Calculated properties

[PET-MAD-S 1.6 (machine-learned potential)] rhombohedral LN in R3c, #161, ε_biax = -3% in the (0001) plane: energy relative to the unstrained cell = 13.01 meV/atom, mean in-plane stress, positive in tension = -7.043 GPa
[r2SCAN0] AlGaN2 in P3m1, #156: calculated smallest direct gap = 4.886 eV
[PW91] MoS4Ta in P-6m2, #187, ε_biax = +1% in the (0001) plane: density of states within about 0.2 eV of the Fermi level = 0.392 states/eV per atom
[PBEsol+U] O8Si3Ti in C2/m, #12, ε_biax = +1.5% in the (010) plane: calculated smallest direct gap = 2.254 eV
[rev-vdW-DF2] Mo2SeTe7W2 in P3m1, #156, ε_biax = -2% in the (0001) plane: strain normal to the (0001) plane = 1.013 %
[PBE+D3(BJ)] wurtzite HgSe in P63mc: volume = 29.9 Å³/atom [expt.: HgSe (F-43m): volume = 28.07 Å³/atom (diffraction)]
[TPSS] NbSe8W3 in Imm2, #44, sheared by +4.5% between the [001] and [010] axes (remark: doubtful): density of states within about 0.4 eV of the Fermi level = 0.262 states/eV per atom
[PBE+U] Mn7NbO12 in Cm, #8: magnetic moment = 1.50 μB/atom
[CHGNet 0.3.0 (machine-learned potential)] Pb4SSe3 in Pm-3m, #221: lowest optical phonon at the zone centre (negative if imaginary) = -50.11 cm⁻¹
[PBEsol] cubic perovskite cesium cadmium fluoride in Pm-3m, #221, -1% axial strain in the [110] direction: volume = 17.8 Å³/atom
[PET-MAD-S 1.6 (machine-learned potential)] MgCd4ZnS6 in P3m1: formation energy = -0.99 eV/atom
[EAM (force field)] AlCoNi2 in R-3m, #166 (remark: doubtful: it relaxed to a cell whose proportions differ from the given one's by over 8%): shear modulus (Hill average) = 42.08 GPa, Young's modulus (Hill average) = 112.0 GPa, elastic constant C11 = 188.8 GPa, elastic constant C12 = 84.83 GPa, elastic constant C13 = 61.81 GPa, elastic constant C33 = 198.2 GPa
[rev-vdW-DF2] Ga3InSe4 in P3m1, #156: calculated band gap = 0.44 eV
[PBE0] GeS3SeSn in Ima2, #46: calculated band gap = 1.60 eV
[GFN1-xTB (tight binding)] NbSe4W in Cm, #8: density of states within about 0.2 eV of the Fermi level = 0.641 states/eV per atom
[PBE+D3(BJ)] silicon disulfide (SiS2) in P21/c, #14: lowest optical phonon at the zone centre (negative if imaginary) = 80.43 cm⁻¹, mean electronic relative permittivity = 4.798, long-wavelength refractive index (mean over directions) = 2.190